Zr2PdGe2 (P4/mbm)
functional: r2SCAN meta-GGA
D(E) averaged from about 0.4 eV below to about 0.4 eV above EF: 0.430 states/eV per atom

Cu2SiS3 (Imm2), (010) surface plane, 10.8 Å film
functional: MS0
E_vac − E_CBM: 3.95 eV

SnGe2Si5 (I-42m)
functional: GGA-PBEsol
hole eff. mass (directional harmonic avg.): 0.148 m₀
median ħω of optical transitions: 3.387 eV

In3BiTe4 (I4/mmm), (100) surface, 15.6 Å film
functional: DFT-LDA
computed band-gap energy: 0.00 eV

Ir3PtAl4 (P4/mmm), (110) surface plane, 6.2 Å film
functional: HSE06 hybrid DFT
workfunction: 4.95 eV

BaReF6 (R-3m), (11-20) surface plane, 7.5 Å film
functional: r²SCAN+rVV10
largest local spin magnetic moment μ_spin: 1.725 μ_B

Pd6AuCu2Sn3 (Pmmm), neutral Va_Cu, 24-atom cell
functional: GGA-PBEsol
D(E) averaged from about 0.4 eV below to about 0.4 eV above EF: 0.394 states/eV per atom

MnGa2S2Se2 (P1), neutral Va_Se (site 1 of 2), 35-atom cell
functional: GGA-PBEsol
net μ_spin per cell: 25 μ_B
largest local spin magnetic moment μ_spin: 4.141 μ_B

InGaSe3 (Cmc2_1), atomically thin sheet, 1 layer
functional: HSEsol
computed band-gap energy: 2.11 eV

RbMgAuTe2 (C2/m)
functional: DD-RSH-CAM
computed max. energy gap near EF: 3.381 eV
computed electronic gap between occupied and empty levels: 3.381 eV

ScGaAl (Pnma)
functional: HSE06 hybrid DFT
D(E) averaged from about 0.4 eV below to about 0.4 eV above EF: 0.439 states/eV per atom

Hf6AlAs2 (P-62m)
functional: HSE06 hybrid DFT
enthalpy of formation: -0.72 eV/atom

V2MoB4 (Immm)
functional: HSE06 hybrid DFT
remark: doubtful: it includes the strain energy of another functional's geometry
enthalpy of formation: -0.75 eV/atom

NbWMn4 (F-43m), Zr_W, 1 in 4
functional: HSE06 hybrid DFT
remark: doubtful
energy of substitution: -2.32 eV

Zr2TiAu (P4/mmm)
functional: GGA-PBEsol
bulk modulus K: 125 GPa

Mg3Hg2Se5 (I-4m2), (100) surface, 4.3 Å film
functional: BLYP+D3(BJ)
computed minimum vertical band gap: 1.863 eV

RbZnP (P63/mmc), (11-20) surface, 4.1 Å film
functional: HSE06 hybrid DFT
computed minimum vertical band gap: 1.801 eV

MgYSn2 (I-42m), neutral Sn vacancy (10-fold site), 32-atom cell
functional: GGA-PBEsol
D(E) averaged from about 0.4 eV below to about 0.4 eV above EF: 0.373 states/eV per atom

Ta4RhGa (I422)
functional: BLYP
D(E) averaged from about 0.4 eV below to about 0.4 eV above EF: 0.890 states/eV per atom

Cu2In2TeSeS2 (P1)
functional: HSE06 hybrid DFT
remark: doubtful: the k-mesh, or the interpolation on it, may be too coarse
mixing enthalpy with respect to P1 CuInSeS and P1 CuInTeS: 4.182 meV per atom

Cr2MoAu12 (I4/m)
functional: r2SCAN meta-GGA
atomic volume: 17.2 Å^3/atom

TaRh3, (111) slab, about 11 Å thick
functional: vdW-DF3-opt2
D(E) averaged from about 0.2 eV below to about 0.2 eV above EF: 0.824 states/eV per atom

LuFe4Ge2 (P42/mnm)
functional: GGA-PBEsol
a: 7.033 angstrom
lattice parameter c: 3.755 angstrom
crystal density: 9.721 g/cm³
average nearest-neighbour interatomic distance: 2.402 angstrom
shortest interatomic distance d_min: 2.321 angstrom
measured: a = 7.199, c = 3.866 Å (polycrystal, 60 K, neutron powder diffraction)

PtCu8 (I4/mmm)
functional: PET-MAD-S 1.6 (machine-learned potential)
bulk modulus K: 145 GPa